AgCu2Au (P3m1) (-1.2% biaxial strain in the (10-10) plane) was studied in revPBE, where its volume equals 15 Å³ per atom. Within r2SCAN, niobium tungsten molybdenum silicide (NbWMoSi6) (Fmm2) (-2.4% biaxial strain in the (001) plane) is found to have a density of states within about 0.2 eV of the Fermi level of 0.256 states/eV per atom and a mean in-plane stress, positive in tension of -15.46 GPa. iron gallium silicide (Fe9Ga2Si) (I4/mmm) was studied in PET-OMat-S (machine-learned potential), where its bulk modulus equals 128 GPa. Within SevenNet-l3i5 (machine-learned potential), Ni4GeSi3 (R3) (remark: without LO-TO splitting) is found to have a top optical phonon of 354 cm⁻¹. Within GFN1-xTB (tight binding), alpha-silicon nitride (P31c) (-2% biaxial strain in the (0001) plane) is found to have a mean electron mass of 1.03 electron masses. When Si3N4 (amorphous) is measured, the electron mass is 0.5 m_e (film, approximate value). Within HSEsol, BaSrHfTiO6 (Pmm2) is found to have a theoretical band gap of 4.0 eV. Within PBE, magnesium aluminate (Imma) (remark: without LO-TO splitting) is found to have a top optical phonon of 735 cm⁻¹. Experiment gives MgAl2O4 (cubic spinel, Fd-3m) a highest zone-centre phonon of 768 cm⁻¹ (single crystal, confocal Raman). Within r2SCAN, rutile tin dioxide is found to have a density of 6.869 g/cm³, a mean distance to the nearest neighbour of 2.062 Å, a lattice constant a of 4.766 Å, a lattice constant c of 3.208 Å and a mean distance from the Sn site to its 6 nearest neighbours of 2.067 Å. Experiment gives it a density of 6.95 g/cm³ (cassiterite, single crystal) and a = 4.74, c = 3.188 Å (rutile). InGa2P2As (Imm2) (+1.2% uniaxial strain along [100]) was studied in GFN1-xTB (tight binding), where its volume equals 24 Å³ per atom. sodium strontium phosphide (NaSrP) (P-62m) was studied in HSE06@PBE, where its theoretical band gap equals 2.0 eV. tellurium (C2/m) was studied in PBEsol, where its mean Fermi velocity equals 6.475 10⁵ m/s. SrIn2As2 (P63/mmc) (-3.6% uniaxial strain along [11-20], other dimensions held) was studied in r2SCAN, where its lowest optical phonon at the zone centre (negative if imaginary) equals 31.89 cm⁻¹. Within SevenNet-l3i5 (machine-learned potential), strontium calcium ruthenium oxide (SrCaRu2O6) (I-42m) is found to have a lowest optical phonon at the zone centre (negative if imaginary) of -121.4 cm⁻¹. Pt3PdGeSi3 (Pm) was studied in optB88-vdW, where its volume equals 16 Å³ per atom. rutile germanium dioxide (+1.5% uniaxial strain along [001]) was studied in GW (G₀W₀@PBEsol), where its theoretical band gap equals 3.5 eV. Experimentally, unstrained GeO2 (rutile, P42/mnm) has a band gap of 4.6 eV (single crystal, spectroscopic ellipsometry). L12 Pt3Cd was studied in PBEsol (remark: doubtful), where its mean Fermi velocity equals 3.976 10⁵ m/s. alpha-mercury sulfide was studied in HSE06, where its theoretical smallest direct gap equals 2.209 eV. In the lab, it shows a band gap of 2.0 eV. the Ca-Co-Cd compound Ca5Co2Cd (I4/mcm) was studied in PBE, where its largest spin moment on one atom equals 1.250 μB. hcp iron (P63/mmc) (+1.12% shear strain between [1-100] and [11-20]) was studied in RPBE, where its density of states within about 0.2 eV of the Fermi level equals 1.325 states/eV per atom, its mean Fermi velocity equals 3.445 10⁵ m/s, its energy relative to the unstrained cell equals 0.706 meV/atom and its shear stress equals 1.913 GPa. Within PBEsol, boron subphosphide (R-3m) (+2% biaxial strain in the (10-10) plane) is found to have a lattice constant c of 12.03 Å, a density of 2.538 g/cm³, a mean distance to the nearest neighbour of 1.779 Å, a shortest distance from P to its first shell of neighbours of 1.910 Å, a longest distance from P to its first shell of neighbours of 1.934 Å and a strain normal to the (10-10) plane of -0.685 %. As measured, unstrained B6P (boron carbide type, R-3m) has a = 5.984, c = 11.85 Å (300 K, X-ray diffraction) and a density of 2.599 g/cm³ (300 K, pycnometric). aluminum niobate (P-4m2) (at 20 GPa) was studied in optB86b-vdW (remark: doubtful), where its hole mass (harmonic mean over directions) equals 1.182 m_e. Within RPBE, barium strontium oxide (BaSr2O3) (P-3m1) is found to have a shear modulus (Hill average) of 47.09 GPa, a Young's modulus (Hill average) of 115.9 GPa, an elastic constant C11 of 133.5 GPa, an elastic constant C12 of 40.56 GPa and an elastic constant C13 of 39.59 GPa. tin zirconium nitride (SnZrN2) (Ima2) was studied in PET-OMAD-S (machine-learned potential), where its shear modulus (Hill average) equals 25.60 GPa, its Young's modulus (Hill average) equals 69.01 GPa, its Poisson's ratio (Hill average) equals 0.348, its longitudinal speed of sound in a polycrystal equals 4.342 km/s, its transverse speed of sound in a polycrystal equals 2.096 km/s and its elastic Debye temperature equals 273.0 K. Sr2MgWO6 (Fm-3m) was studied in PET-MAD-S 1.6 (machine-learned potential), where its volume equals 12 Å³ per atom. InGa2SbBi2 (P3m1) (+1.5% biaxial strain in the (0001) plane) was studied in r²SCAN+D3(BJ), where its volume equals 33 Å³ per atom. MgCu2S2Se (P3m1) was studied in PET-OMAD-S (machine-learned potential), where its lowest optical phonon at the zone centre (negative if imaginary) equals 46.66 cm⁻¹. Sn2S3Se (Cm) was studied in PET-OMat-S (machine-learned potential) (remark: doubtful: it includes the strain energy of another functional's geometry), where its energy relative to the Cm order with 38% unlike pairs equals 4.576 meV/atom. epsilon-iron monosilicide was studied in WC, where its volume equals 11 Å³ per atom. Within PBE, PbCdSSe (Pmm2) is found to have an energy of formation of -0.5 eV per atom. Mn3NiN (P4/mmm) (+1% uniaxial strain along [110], other dimensions held) was studied in PBEsol, where its mean distance to the nearest neighbour equals 2.008 Å, its shortest distance from N to its first shell of neighbours equals 1.855 Å and its longest distance from N to its first shell of neighbours equals 1.864 Å. Ti3Nb3C2N4 (P3m1) was studied in MACE-MPA-0 (machine-learned potential), where its volume equals 10 Å³ per atom. Pt3TeO6 (R3) was studied in SCAN (remark: doubtful: it includes the strain energy of another functional's geometry), where its energy of formation equals -0.4 eV per atom.